First-principles data

Calculations on alpha-WSnO4 with HSE06 yield a calculated direct band gap of 1.99 eV. Experimentally, WSnO4 (β, cubic, P213) has a band gap of 2.6 eV.

With r2SCAN, we obtain for tetragonal RhTi(211) surface an E_vac − E_F of 3.9 eV.

With r2SCAN, we obtain for Pt3SnBi5 [P2/m] a theoretical density of 12.30 g/cm³, an energy relative to competing phases of 13 meV/atom, a cohesive energy E_c of 3.83 eV per atom and a density of states at the Fermi energy of 0.31 per eV per atom.

Calculations on Al2CaO4 [P2_1/m] with a hybrid's calculation of manganese's light (HSE06 ΔSCF on r2SCAN+U's structure, scaled to measurement) yield a luminescence energy of divalent manganese of 1.813 eV.